First-principles data

* triclinic LuCuW2O8 (space group P-1, triclinic): DFT (r2SCAN) average volume per atom 13 Å³/atom [expt.: LuCuW2O8 (P2/c): volume = 12.02 Å³/atom (diffraction)]
* trigonal Mn5P2Te2 (space group P-3m1, trigonal): DFT (r2SCAN) min(E_non-FM) − EFM -298 meV per magnetic atom
* orthorhombic BaZnAs2 (space group Imm2, orthorhombic): r2SCANh magnetic moment per atom 0.0 μ_B/atom
* hexagonal TiNiZn (space group P63/mmc, hexagonal): DFT (r2SCAN) average volume per atom 13 Å³/atom
* K2PdBi2 (space group Cmmm): r2SCAN+rVV10 mass density 6.19 g/cm^3, energy above the lowest-energy combination of other phases 58 meV atom⁻¹, cohesion energy 2.67 eV/atom, total DOS at the Fermi energy 0.497 per eV per atom
* tetragonal CsAu2P (space group P4/nmm, tetragonal): r2SCAN+rVV10 mass density 8.15 g/cm^3, energy above the lowest-energy combination of other phases 11 meV atom⁻¹, cohesion energy 3.42 eV/atom
* rhombohedral Na3Sc2(BO3)3 (space group R-3c, rhombohedral): G₀W₀@r2SCAN, before the exciton computed G₀W₀ quasiparticle gap (excitonic effects neglected) 6.44 eV
* NiSi3P4 (space group I-42m): DFT (r2SCAN) K0 116 GPa